| Crystal | Symmetry | System | Functional | Remark | Result | expt. |
|---|---|---|---|---|---|---|
| beta-PdH | - | - | r²SCAN | the lattice has imaginary phonons at 295 K in one or more functionals | unit cell dimension a 4.102 Å | a = 4.09 Å |
| Pca2₁ HfO2 with 6.25% Sc on cation sites, compensated by vacancies on 1.56% of O sites | - | (001) film, +3% biaxial strain, one Hf30Sc2O63 SQS | r²SCAN | not checked against measurements | a-axis length 5.397 Å; lattice constant b 5.181 Å; c-axis lattice parameter 4.998 Å | - |
| AlN (wurtzite), Sc content 16.7% of cation sites | - | (0001) film, +3% biaxial strain, one Al40Sc8N48 SQS | r²SCAN | not checked against measurements | a-axis length 3.279 Å; c-axis lattice parameter 4.866 Å | - |
| wurtzite-structure AlN containing 12.5 at.% calcium and 12.5 at.% hafnium relative to total cations | - | no applied stress, one SQS realization with cell contents Al36Ca6Hf6N48 | r²SCAN | not checked against measurements | a-axis length 3.261 Å; c-axis lattice parameter 5.087 Å | - |
| wurtzite GaN with Mg on 16.7% of the cation sites and Si on 16.7% of the cation sites | - | (0001) film at +2% biaxial strain, one quasi-random Ga32Mg8Si8N48 cell | r2SCAN+rVV10 | not checked against measurements | a-axis length 3.228 Å; c-axis lattice parameter 5.068 Å | - |
| polar orthorhombic (Pca21) ZrO2 with Lu on 12.5% of the cation sites and Ta on 12.5% of the cation sites | - | stress-free, one quasi-random Zr24Lu4Ta4O64 cell | r2SCAN+rVV10 | not checked against measurements | a-axis length 5.266 Å; lattice constant b 5.058 Å; c-axis lattice parameter 5.084 Å | - |
| δ′-Ti2N | I41/amd, #141 | - | r²SCAN | - | unit cell dimension a 4.129 Å; c-axis lattice parameter 8.851 Å | a = 4.14, c = 8.805 Å (δ', 298 K, nominal composition, outside single-phase range) |
| SrAl2H2 | P-3m1, #164 | - | r²SCAN | - | unit cell dimension a 4.521 Å; c-axis lattice parameter 4.768 Å | a = 4.528, c = 4.721 Å |
| delta-AuSn | P63/mmc, #194 | - | PBEsol | - | unit cell dimension a 4.3328 Å; c-axis lattice parameter 5.552 Å | a = 4.322, c = 5.522 Å (B8_1) |
| layered hexagonal (held flat) GaN with B on 4.17% of the cation sites | - | clamped to the wurtzite phase's (0001) plane at +1% biaxial strain, one quasi-random Ga46B2N48 cell | r2SCAN+rVV10 | not checked against measurements | a-axis length 3.182 Å; c-axis lattice parameter 5.041 Å | - |
| O-deficient orthorhombic Pca2_1 HfO2 with uncompensated vacancies on 1.56% of the O sites | - | (001) epilayer, biaxial strain ε∥ = 0%, cell contents Hf32O63 | r²SCAN | not checked against measurements | a-axis length 5.244 Å; lattice constant b 5.029 Å; c-axis lattice parameter 5.051 Å | - |
| ZnO (wurtzite), Mg content 16.7% of cation sites | - | (0001) film, +2% biaxial strain, one Zn40Mg8O48 SQS | r²SCAN | not checked against measurements | a-axis length 3.306 Å; c-axis lattice parameter 5.075 Å | - |
| AlN (wurtzite), B content 2.08% of cation sites | - | no applied stress, one SQS realization with cell contents Al47BN48 | LDA | not checked against measurements | a-axis length 3.078 Å; c-axis lattice parameter 4.927 Å | - |
| cubic Laves phase Al2La | Fd-3m | - | RPBE | - | unit cell dimension a 8.2126 Å | a = 8.153 Å |
| GaN (wurtzite), In content 8.33% of cation sites | - | (0001) film, 0% biaxial strain, one Ga44In4N48 SQS | r²SCAN | not checked against measurements | a-axis length 3.214 Å; c-axis lattice parameter 5.229 Å | - |
| 4H-Ag | P63/mmc, #194 | - | r²SCAN | - | unit cell dimension a 2.901 Å; c-axis lattice parameter 9.504 Å | a = 2.886, c = 10 Å (diffraction) |
| layered hexagonal (held flat) AlN with Ca on 8.33% of the cation sites and Si on 8.33% of the cation sites | - | stress-free, one quasi-random Al40Ca4Si4N48 cell | PBEsol | not checked against measurements | a-axis length 3.351 Å; c-axis lattice parameter 4.181 Å | - |
| ZnO (wurtzite), Ca content 33.3% of cation sites | - | no applied stress, one SQS realization with cell contents Zn32Ca16O48 | r²SCAN | not checked against measurements | a-axis length 3.432 Å; c-axis lattice parameter 5.226 Å | - |
| L12 MgAg3 | - | - | PBEsol | - | unit cell dimension a 4.0791 Å | a = 4.109 Å (diffraction) |
| wurtzite-structure AlN containing 16.7 at.% zinc and 16.7 at.% hafnium relative to total cations | - | (0001) film, +3% biaxial strain, one Al32Zn8Hf8N48 SQS | r²SCAN | not checked against measurements | a-axis length 3.315 Å; c-axis lattice parameter 4.916 Å | - |
| Pca2₁ HfO2 with 3.12% Mg on cation sites, compensated by vacancies on 1.56% of O sites | - | (001) film, +2% biaxial strain, one Hf31MgO63 SQS | r2SCAN+rVV10 | not checked against measurements | a-axis length 5.327 Å; lattice constant b 5.116 Å; c-axis lattice parameter 4.999 Å | - |
| Pca2₁ Hf0.5Zr0.5O2 with 12.5% Gd on cation sites, compensated by vacancies on 3.12% of O sites | - | (001) film, -2% biaxial strain, one Hf14Zr14Gd4O62 SQS | r²SCAN | not checked against measurements | a-axis length 5.179 Å; lattice constant b 4.996 Å; c-axis lattice parameter 5.221 Å | - |
| anatase TiO2 with 1 Ba for Ti and 1 O vacancy in 12 formula units | - | lowest arrangement found, stress-free, space group P1, the ideal anatase cell's axes a ≤ b | r2SCAN+rVV10 | not checked against measurements; the anatase cell is partly reconstructed | unit-cell dimension a 3.506 Å; lattice parameter b 3.725 Å; c-axis lattice constant 10.828 Å; V/f.u. 35.32 Å^3; maximum deviation from 90° of the angles between lattice vectors 2.3 ° | - |
| polar orthorhombic (Pca21) Hf0.5Zr0.5O2 with Lu on 12.5% of the cation sites and compensating vacancies on 3.12% of the O sites | - | stress-free, one quasi-random Hf14Zr14Lu4O62 cell | r²SCAN | not checked against measurements | a-axis length 5.260 Å; lattice constant b 5.079 Å; c-axis lattice parameter 5.126 Å | - |
| Pca2₁ HfO2 with 6.25% Pr on cation sites, compensated by vacancies on 1.56% of O sites | - | no applied stress, one SQS realization with cell contents Hf30Pr2O63 | r²SCAN | not checked against measurements | a-axis length 5.277 Å; lattice constant b 5.055 Å; c-axis lattice parameter 5.100 Å | - |
| NaCl-type GaN with 16.7% Zn and 16.7% Zr substitution on the cation sublattice | - | no applied stress, one SQS realization with cell contents Ga32Zn8Zr8N48 | LDA | not checked against measurements | a-axis length 4.279 Å | - |
| zinc-blende GaN doped with 6.25% Mg on the cation sublattice and compensated by 2.08% vacancies on the N sublattice | - | no applied stress, one SQS realization with cell contents Ga45Mg3N47 | PBEsol | not checked against measurements | a-axis length 4.519 Å | - |
| charge-compensated Y/Ga co-doped polar orthorhombic ZrO2 (Pca2_1) with Y on 3.12% and Ga on 3.12% of cation sites and vacancies on 1.56% of O sites | - | no applied stress, one SQS realization with cell contents Zr30YGaO63 | r2SCAN+rVV10 | not checked against measurements | a-axis length 5.262 Å; lattice constant b 5.068 Å; c-axis lattice parameter 5.095 Å | - |
| rock salt GaN with Zn on 8.33% of the cation sites and Ta on 4.17% of the cation sites | - | stress-free, one quasi-random Ga42Zn4Ta2N48 cell | PBEsol | not checked against measurements | a-axis length 4.244 Å | - |
| perovskite SrTiO3 | - | (110) film at +2% biaxial strain, space group Cc, pseudocubic axes a ≤ b | PBEsol | not checked against measurements | unit-cell dimension a 3.909 Å; lattice parameter b 3.909 Å; c-axis lattice constant 3.971 Å; V/f.u. 60.65 Å^3; mean metal–anion–metal bridging angle between octahedra 169.3 °; maximum deviation from 90° of the angles between lattice vectors 1.8 ° | - |
| wurtzite GaN with Mg on 8.33% of the cation sites and O on 8.33% of the anion sites | - | stress-free, one quasi-random Ga44Mg4N44O4 cell | r²SCAN | not checked against measurements | a-axis length 3.195 Å; c-axis lattice parameter 5.190 Å | - |
| h-BN-like Al0.75Sc0.25N with 12.5% Si and 4.17% compensating vacancies on the cation sublattice, constrained to be planar | - | no applied stress, one SQS realization with cell contents Al28Sc12Si6N48 | PBEsol | not checked against measurements | a-axis length 3.387 Å; c-axis lattice parameter 4.240 Å | - |